Computed values

In experiments on undoped GaSe (P-6m2), the band gap is 1.99 eV (micro-photoluminescence peak at room temperature). According to HSE03, an In-on-Ga substitution (site 1 of 2) in gallium selenide (P-6m2) (sublattice concentration 1/16) has a theoretical maximum bandgap in the neighbourhood of the Fermi energy of 1.406 eV and a theoretical E_gap (HOMO-LUMO) of 1.406 eV.
At the LDA level, orthorhombic BaCl2 (Pnma) shows a theoretical maximum bandgap in the neighbourhood of the Fermi energy of 4.840 eV and a theoretical E_gap (HOMO-LUMO) of 4.840 eV.
According to HSE06@PBE, a neutral vacancy on the O sublattice (site 2 of 8) in HfSn2GeO8 (Pm) (simulation box of 24 atoms) (remark: doubtful) has a theoretical maximum bandgap in the neighbourhood of the Fermi energy of 1.575 eV.
At the GGA-PBE level, a Mo-on-Nb substitution in rhombohedral potassium niobate (sublattice concentration 1/7) shows a theoretical maximum bandgap in the neighbourhood of the Fermi energy of 1.371 eV and a theoretical E_gap (HOMO-LUMO) of 0.000 eV.
At the HSE06@PBE level, Si substituting for Ge in ilmenite-type ZnGeO3 (R-3) (1 in 8) shows a theoretical maximum bandgap in the neighbourhood of the Fermi energy of 4.451 eV and a theoretical E_gap (HOMO-LUMO) of 4.451 eV.
Measurements on GaAl2N3 (alloy, P63mc) find a band gap of 4.87 eV (film, optical transmittance and reflectance). At the LDA level, GaAl2N3 (P2) shows a theoretical maximum bandgap in the neighbourhood of the Fermi energy of 3.293 eV and a theoretical E_gap (HOMO-LUMO) of 3.293 eV.
At the HSE03 level, ScInAlN3 (P3m1) (-1.5% biaxial strain in the (0001) plane) shows a theoretical maximum bandgap in the neighbourhood of the Fermi energy of 2.554 eV and a theoretical E_gap (HOMO-LUMO) of 2.554 eV.
According to PBE+D3(BJ), Sn3S5Se (P3m1) has a theoretical maximum bandgap in the neighbourhood of the Fermi energy of 0.764 eV and a theoretical E_gap (HOMO-LUMO) of 0.764 eV.